According to DFT (r2SCAN), RhNiAgIr3 (Amm2) has a volume of 14.2 Å^3/atom.

According to DFT-PBEsol, trigonal RbGeBiI6 (P312) has a formation energy per atom of -0.84 eV/atom.

According to MACE-MPA-0 (machine-learned potential), cubic Cu3BiSe4 (P-43m) has a longitudinal acoustic velocity (polycrystalline average) of 3.227 km s⁻¹, a shear sound speed (polycrystalline) of 1.341 km s⁻¹ and a Debye temperature from elastic constants of 156.5 K.

According to DFT (r2SCAN), hexagonal CrN (P63/mmc) has a lattice parameter a of 2.687 Å, a lattice parameter c of 10.27 Å, a crystal density of 6.827 g/cc, an average nearest-neighbor distance ⟨dNN⟩ of 2.009 Å and a shortest Cr–X distance (X any atom) of 2.005 Å. In experiments on CrN (cubic, Fm-3m), the density is 6.14 g/cm³ (theoretical).

According to MACE-MPA-0 (machine-learned potential), C15 TaV2 has a volume of 15.1 Å^3/atom. In the lab, it shows a volume of 15.29 Å³/atom (diffraction).

According to DFT-PBEsol, G-phase MnAl12 (-1.5% biaxial strain in the (001) plane) has a volume of 15.4 Å^3/atom.

At the hybrid DFT (HSE06) level, AgBC4PN3 (R3m) (+1.2% uniaxial strain along [11-20]) shows a lattice parameter c of 10.82 Å, a crystal density of 1.903 g/cc, an average nearest-neighbor distance ⟨dNN⟩ of 1.380 Å, a shortest N–neighbor distance in the first coordination shell of 1.151 Å, a maximum distance from N to its first-shell neighbors of 1.152 Å and a mean transverse normal strain of -0.497 %.

According to r2SCAN+rVV10, monoclinic PtTe2O8 (C2/m) (remark: doubtful: two programs disagree under rev-vdW-DF2) has a volume of 14.2 Å^3/atom.

According to HSE06+D3(BJ), W4Te7S (Pm) has a computed band gap of 0.00 eV.

At the hybrid DFT (HSE06) level, trigonal ZrSn3S7Te (P3m1) (remark: doubtful: it includes the strain energy of another functional's geometry) shows a formation energy per atom of -0.66 eV/atom.

According to hybrid DFT (HSE06), tetragonal Pb4CdTe5 (I4/mmm) (+2% biaxial strain in the (001) plane, other dimensions held) has a computed minimum direct band gap of 1.367 eV, an E(ε) − E(0) of 8.218 meV atom⁻¹ and a mean in-plane stress σ∥ (positive = tensile) of 1.903 GPa.

At the HSEsol level, orthorhombic Rb2Ag2ZrSe4 (C222) shows a threshold energy for strong absorption (10 per micrometer) of 3.392 eV, a reflectance R at λ = 589 nm of 17.15 %, a refractive index at a wavelength of 589 nm of 2.414, an imaginary refractive index (589 nm) of 0.000, a refractive index at a wavelength of 193 nm of 1.840 and an imaginary refractive index (193 nm) of 1.165.

According to vdW-DF-cx, hexagonal CrW3C2N2 (P-6m2) (remark: doubtful: it includes the strain energy of another functional's geometry) has a formation energy per atom of -0.45 eV/atom.

At the DFT (LDA) level, orthorhombic CO2 (Pnma) shows an effective mass of electrons of 0.79 m_e.

At the MACE-MPA-0 (machine-learned potential) level, trigonal InAlW2O8 (P-3m1) shows a lowest zone-center optical phonon frequency (negative if imaginary) of 30.54 cm^-1.

According to PET-MAD-S 1.6 (machine-learned potential), GaAl6P4As3 (R3m) has a bulk elastic modulus of 74 GPa.

According to rev-vdW-DF2, triclinic C4H20B4F2N2O6 (P-1) (at 3 GPa) has an effective mass of electrons of 2.69 m_e.

At the DFT-PBEsol level, monoclinic La2Zr2O7 (C2/m) (-3% biaxial strain in the (001) plane) (remark: doubtful) shows a hole conductivity effective mass (directional harmonic mean) of 1.575 m_e.

At the DFT-PBEsol level, rhombohedral HfV2C2 (R-3m) shows a volume of 11.4 Å^3/atom.

At the DFT-PBEsol level, rhombohedral TiNb3W3Al (R3) (+1.5% uniaxial strain along [11-20]) shows a density of electronic states g(E) within roughly 0.2 eV on either side of the Fermi level of 0.644 states/eV per atom, an E(ε) − E(0) of 2.884 meV atom⁻¹ and an axial stress under uniaxial loading (tensile positive) of 3.708 GPa.

At the N12 level, B20 CoSi (-3% biaxial strain in the (110) plane) shows a volume of 10.4 Å^3/atom.

At the MS-PBEl level, monoclinic HfCr3C2N2 (C2/m) (remark: doubtful: it includes the strain energy of another functional's geometry) shows a formation energy per atom of -0.18 eV/atom.

At the DFT-PBEsol level, hexagonal MoSe2 (P-6m2) (at 4 GPa) shows a hole conductivity effective mass (directional harmonic mean) of 0.968 m_e. When MoSe2 (phase not stated) is measured, the hole mass is 0.75 m_e (monolayer, spin-resolved, heavier of two spin-split valence bands).

According to PET-OMat-S (machine-learned potential), tetragonal Mg4CoSTe4 (I-4) has a bulk elastic modulus of 40 GPa.